α-W, (110) surface, film thickness 8.9 Å
functional: DFT (PBEsol)
D(E) averaged from about 0.2 eV below to about 0.2 eV above EF: 0.704 states/eV per atom

InAlGa2AsPSb2 (space group Cm)
functional: DFT (PBEsol)
density: 4.997 g/cm3
mean NN distance: 2.486 Å
cell parameter a: 13.93 Å
b: 4.202 Å
c lattice constant: 7.268 Å
angle between the a and c axes of the conventional cell: 99.91 °

chalcopyrite CuInSe2 (space group I-42d)
functional: r²SCAN+rVV10
atomic volume: 24.2 A^3/atom
observed: volume = 24.24 Å³/atom (diffraction)

Ti4CN (space group Cmmm), neutral Ti vacancy (next to 1 C and 2 N), 24-atom cell, from the pure elements
functional: DFT-LDA
energy of formation: 4.61 eV

monoclinic ordered Ge₀.₅Si₀.₅SO (space group C2)
functional: r2SCAN meta-GGA
mh* (harmonic average over directions): 1.232 m0

Si2CGe (space group P3m1), (11-20) surface, 8.7 Å film
functional: DFT (PBE)
mean NN distance: 2.073 Å
film thickness (nucleus to nucleus): 8.875 Å
shortest interatomic distance: 1.764 Å

Sc (space group Fm-3m)
functional: DFT (PBEsol)
B0: 55 GPa
observed: Sc (α, hcp, P63/mmc): bulk modulus = 56.7 GPa (300 K)

trigonal GaP (space group P3m1), lead at the gallium position, 1 in every 18 substituted
functional: PBE0
remark: doubtful
theoretical widest gap in the density of states around EF: 0.961 eV
total spin moment per cell: 1 Bohr magnetons
observed: GaP (F-43m): band gap = 2.25 eV (p-type)

hcp Re (space group P6₃/mmc), neutral vacancy, 36-atom supercell, referenced to the pure elements
functional: TPSS
remark: doubtful: it includes the strain energy of another functional's geometry
energy of formation: 4.11 eV

Cd4S2SeTe (space group Pm), neutral Te-on-Cd antisite (next to 1 S, 1 Se and 2 Te), 32-atom cell, from the pure elements
functional: PET-OMat-S+D3(BJ) (machine-learned potential)
energy of formation: 2.45 eV

monoclinic ordered Sb₂Se₁.₅S₁.₅ (space group P2/m), free-standing 2D crystal, 1 layer thick
functional: r²SCAN+rVV10
energy of cleavage: 0.30 J m-2

SiO2 (space group Pna21), (010) surface, 10.6 Å film
functional: revPBE
electron affinity χ: 3.94 eV
observed: SiO2 (phase not stated): electron affinity = 0.9 eV